{"formula": "Ba2UCuO6", "sg": "I4/mmm", "xc": "r2SCAN+SOC", "magnetic moment per atom [μ_B/atom]": 0.1}
{"formula": "trigonal S6 Se4 Sn3 V2", "sg": "P3m1, no. 156", "case": "+2% uniaxial strain along [11-20]", "xc": "rev-vdW-DF2", "magnetic moment per atom [μ_B/atom]": 0.1}
{"formula": "Rh3Pt2Ni", "sg": "C2/m", "xc": "LDA+SOC", "magnetic moment per atom [μ_B/atom]": 0.1}
{"formula": "MnPd4Pt", "sg": "C2/m", "case": "+2% biaxial strain in the (001) plane", "xc": "mTASK", "magnetic moment per atom [μ_B/atom]": 0.0}
{"formula": "quaternary Heusler CrFeCoGe", "sg": "F-43m", "case": "+1.6% biaxial strain in the (001) plane, other dimensions held", "xc": "HSE12s", "magnetic moment per atom [μ_B/atom]": 1.5, "experiment": "unstrained CrFeCoGe (F-43m): saturation moment per atom = 0.75 μB (polycrystal, 5 K, M(H) in a PPMS)"}
{"formula": "tetragonal Co2 Ni4 Pd1 Pt1", "sg": "P-4m2, no. 115", "xc": "PBEsol", "magnetic moment per atom [μ_B/atom]": 0.9}
{"formula": "hexagonal Cu1 Sn1 U1", "sg": "P63/mmc, no. 194", "xc": "LDA (VWN)", "magnetic moment per atom [μ_B/atom]": 0.8}
{"formula": "nickel(II) orthosilicate spinel", "xc": "HSEsol", "magnetic moment per atom [μ_B/atom]": 0.6}